Compound & Symmetry & Case & Theory & Calculated min. direct gap [eV] & observed \\
\hline
LaYAl2O6 & I-42m & - & PBE & 3.703 & - \\
GeSi3O8 & C2/m & +2% biaxial strain parallel to (100) & HSE06@PBE & 5.510 & - \\
InAlMgO4 & R3m & - & PBE & 2.689 & - \\
cubic CsPbCl3 & Pm-3m & - & LDA & 1.892 & - \\
Pb2BiTaO6 & Amm2 & - & HSE06 & 2.842 & - \\
LuTaO4 (lutetium tantalate) & P-4m2 & - & RPBE & 2.847 & - \\
NaNbO3 & Pnma & - & HSE06@PBE & 4.136 & NaNbO3 (Pbcm): smallest direct gap = 4.45 eV (295 K, spectroscopic ellipsometry) \\
GaScAl2O6 & R3 & - & AM05 & 4.838 & - \\
InGa2P3 & P3m1 & - & PBEsol & 0.936 & - \\
Li2TaVO6 & P4/m & - & GW (G0W0 from PBE) & 1.839 & - \\
moschelite (HgI) & I4/mmm & -0.75% uniaxial strain along [100] & HSE06@PBE & 2.599 & - \\
MgScAlO4 & R3m & ε_[11-20] = +0.8%, uniaxial & LAK & 5.337 & - \\
wurtzite aluminum nitride & - & +3.6% biaxial strain parallel to (0001) & PBE+D4 & 3.525 & unstrained AlN (wurtzite, P63mc): band gap = 6.2 eV (298 K) \\
W3MoSe8 & P-6m2 & - & LDA & 1.282 & - \\
BiScAl2O6 & I-42m & at 2 GPa & PBEsol & 2.627 & - \\
orthorhombic lanthanum yttrium oxide & - & - & LDA & 4.414 & - \\